Calculated properties

With GFN1-xTB (tight binding), we obtain for Al4GaP5 (Cm) (ε_biax = +1% in the (001) plane) a cell volume per atom of 22 Å³ per atom.
Calculations on ZnCdTe2 (P3m1) (ε_biax = +0.5% in the (0001) plane) with PET-MAD-S 1.6 (machine-learned potential) yield a cell volume per atom of 32 Å³ per atom.
Calculations on CoMo2 (Fm-3m) (at a pressure of 1.5 GPa) with DFT (LDA) yield a cell volume per atom of 15 Å³ per atom.
With DFT (LDA), we obtain for AgInCu (I4mm) a cell volume per atom of 16 Å³ per atom.
Calculations on SnGeSi (Imm2) (uniaxially strained by +2% along [100]) with GFN1-xTB (tight binding) yield a cell volume per atom of 26 Å³ per atom.
In experiments on AlScO3 (Pnma), the volume is 9.30 Å³/atom (293 K, diffraction). Calculations on AlScO3 (R3c) with DFT-PBEsol yield a cell volume per atom of 10 Å³ per atom.
With PBE+U, we obtain for Eu6Hf3Zr2S16 (I4/mmm) a cell volume per atom of 25 Å³ per atom.
When unstrained Co (P63/mmc) is measured, the volume is 11.08 Å³/atom (diffraction). With DFT-PBEsol, we obtain for α-Co (P63/mmc) (uniaxially strained by +2% along [0001]) a cell volume per atom of 10 Å³ per atom.